When ErMnIr4 in F-43m (on the lattice of ErMnCo4) is calculated with BLYP+U, the average DOS within approximately ±0.2 eV of the Fermi level is 2.013 states/eV per atom, the spin polarisation in the vicinity of the Fermi level is 6.70 % and the largest atomic spin magnetic moment is 3.485 μ_B.
When orthorhombic Ga2InZn3Pd3Rh3 in Cmm2 (pressurized to 8 GPa) is calculated with r2SCAN meta-GGA (remark: without LO-TO splitting), the top zone-centre optical mode is 256 cm^-1.
As measured, unstrained ZnSnAs2 (I-42d) has a volume of 25.04 Å³/atom (diffraction). When chalcopyrite zinc tin arsenide in I-42d (biaxially strained by -1% in the (001) plane) is calculated with HSE12s, the volume per atom is 25.1 Å³ per atom.
When tetragonal AlAuNi2 in P4/mmm is calculated with SCAN, the volume per atom is 12.4 Å³ per atom.
When V2CPb in P63/mmc (on the lattice of V2CSn) is calculated with HSE06 hybrid DFT, the minimum optical phonon frequency ω_min at the Γ point (imaginary modes negative) is 56.55 cm^-1.
We ran r2SCAN meta-GGA on CaMgAgAlS4 in I-4 and found that its heat of formation is -1.42 eV atom⁻¹.
When orthorhombic SrPb3O4 in Cmmm is calculated with optB88-vdW, the volume per atom is 18.0 Å³ per atom.
We ran DFT (PBEsol) on rhombohedral PbB2SnO6 in R-3 and found that its electron effective mass m* is 0.50 m_e.
When hexagonal SnCuLu in P6_3/mmc is calculated with HSE06 hybrid DFT (remark: without LO-TO splitting), the top zone-centre optical mode is 207 cm^-1.
We ran r2SCAN meta-GGA on Sr2MnSnO6 in I4/m (-1.2% biaxial strain in the (001) plane) and found that its volume per atom is 11.9 Å³ per atom.
We ran r2SCAN meta-GGA on triclinic AlInCu2Se2S2 in P1 and found that its electron effective mass m* is 0.15 m_e.
Measurements on MnRh (tetragonal CuAu (L1_0) type, P4/mmm) find an ordered moment of 2.3 μB (for Mn, 77 K, neutron diffraction). When cubic MnRh in Pm-3m is calculated with AM05, the average DOS within approximately ±0.2 eV of the Fermi level is 0.801 states/eV per atom, the mean Fermi velocity ⟨vF⟩ is 4.019 10⁵ m/s, the spin polarisation in the vicinity of the Fermi level is 75.16 % and the largest atomic spin magnetic moment is 3.337 μ_B.
We ran DFT (PBEsol) on rhombohedral HfGe3Si2N8 in R3m and found that its volume per atom is 10.0 Å³ per atom.
Measurements on unstrained PdTi2 (I4/mmm) find a volume of 16.00 Å³/atom (diffraction). We ran r2SCAN meta-GGA on C11b PdTi2 (biaxially strained by -1.5% in the (110) plane) and found that its volume per atom is 15.7 Å³ per atom.
When rhombohedral Al6GaP2As5 in R3m is calculated with PET-OMat-S (machine-learned potential), the volume per atom is 22.8 Å³ per atom.
We ran DFT-LDA on trigonal LaGeTaO6 in P-31c and found that its calculated smallest valence-to-conduction band gap at the same k-point is 3.532 eV.